Computed values

We ran DFT-r2SCAN on vanadium molybdenum boride (VMoB2) (space group Cc) and found that its formation energy from the elements is -0.72 eV per atom. When tungsten vanadium tin sulfide (W2VSnS8) (space group P3m1) is calculated with DFT-HSE06, the calculated VBM–CBM gap is 0.00 eV. When potassium palladium sulfide (K2PdS2) (space group Pbam) is calculated with PET-OMAD-S (machine-learned potential), the elastic Debye temperature θ_D is 249.7 K. We ran r²SCAN+D3(BJ) on C26H12S8 (space group P-1) (under 1 GPa) (remark: doubtful) and found that its hole effective mass (harmonic mean over directions) is 0.918 mₑ. We ran r²SCAN+rVV10 on tin zinc oxide (SnZnO2) (space group P4mm) and found that its calculated VBM–CBM gap is 0.00 eV. When the Cd-Au-Ga compound CdAuGa (space group Pnma) is calculated with SevenNet-l3i5 (machine-learned potential), the lowest Γ-point phonon frequency excluding acoustic modes (imaginary reported as negative) is 29.05 1/cm. We ran AM05 on strontium tin titanium oxide (SrSn3Ti4O12) (space group Amm2) and found that its calculated direct band gap is 1.254 eV. We ran DFT-PBEsol on Li2TlGaSe4 (space group I-42m) (+4.5% shear strain between [001] and [110]) and found that its calculated direct band gap is 0.664 eV. We ran SCAN+rVV10 on gold copper oxide (AuCuO) (space group P21/m) (+1% (100) biaxial strain) and found that its calculated VBM–CBM gap is 0.45 eV. When the Sr-Au-Bi compound SrAuBi (space group P63/mmc) is calculated with DFT-HSE06, the formation energy from the elements is -0.82 eV per atom. We ran DFT-HSE06 on the Mo-Ag compound MoAg4 (space group I4/mmm) (in the MoPt4 lattice) (remark: doubtful) and found that its density of states N(E) averaged over approximately E_F ± 0.2 eV is 0.328 states/eV per atom. We ran optB86b-vdW+U on UO2Br (space group Cmcm) (under uniaxial strain of +2.4% in the [100] direction) and found that its total magnetic moment per atom is 0.25 μB/atom. We ran DFT-r2SCAN on the Mn-Ir-Co-Pb compound MnIrCoPb (space group F-43m) (in the MnIrCoGe lattice) and found that its density of states N(E) averaged over approximately E_F ± 0.2 eV is 0.235 states/eV per atom, its mean Fermi velocity ⟨v_F⟩ is 7.469 10⁵ m/s, its spin polarization ratio near the Fermi energy is 69.67 %, its G_Hill is 90.97 GPa, its Hill Young's modulus E_H is 252.2 GPa and its C11 is 424.8 GPa. We ran PET-OMat-S (machine-learned potential) on HfCuIn (space group P-62m) (+1% biaxial strain in the (0001) plane) and found that its V/N is 18.5 Å3/atom. When TiCoGe (space group P-62m) (-0.8% uniaxial strain along [0001]) is calculated with DFT-PBEsol, the total magnetic moment per atom is 0.07 μB/atom. We ran DFT-PBEsol on Cs2GeCl5Br (space group I4mm) (+1.5% uniaxial strain along [001]) and found that its calculated direct band gap is 1.714 eV. We ran rVV10 on C6H6IP (space group P21/m) and found that its calculated VBM–CBM gap is 2.48 eV. We ran DFT-PBEsol on the Ba-Ca-Ga compound BaCa2Ga4 (space group Immm) and found that its theoretical density is 4.390 g/cm3, its mean NN distance is 2.842 angstrom, its unit-cell parameter a is 4.271 angstrom, its b-axis length is 4.718 angstrom, its c-axis lattice parameter is 18.64 angstrom and its average of the 12 shortest interatomic distances from the Ba site is 3.477 angstrom. When potassium yttrium sulfide (KYS2) (space group R-3m) is calculated with CHGNet 0.3.0 (machine-learned potential), the C44 is 15.42 GPa, the Poisson's ratio (Voigt–Reuss–Hill average) is 0.339, the longitudinal wave velocity of the polycrystalline aggregate is 4.411 km/s, the polycrystalline transverse sound velocity is 2.177 km/s and the elastic Debye temperature θ_D is 244.4 K. We ran DFT-HSE06 on Sr2TaNO3 (space group Immm) (under 2 GPa) (remark: doubtful) and found that its m_e* is 0.28 mₑ. We ran DFT-HSE06 on Ag2Sb2MnSe6 (space group C2/m) and found that its total magnetic moment per atom is 0.41 μB/atom. When M-Nb2O5 (space group I4/mmm) (under uniaxial strain of -1% in the [110] direction) is calculated with DFT-r2SCAN, the V/N is 14.1 Å3/atom. In experiments on unstrained Nb2O5 (I4/mmm), the volume is 14.29 Å³/atom (diffraction). We ran MACE-MPA-0 (machine-learned potential) on Pd9AuSn2 (space group P-3m1) and found that its formation energy from the elements is -0.33 eV per atom. When barium strontium nickel oxide (Ba3SrNi4O8) (space group Imm2) (under uniaxial strain of -0.5% in the [001] direction) is calculated with DFT-PBEsol, the V/N is 15.0 Å3/atom.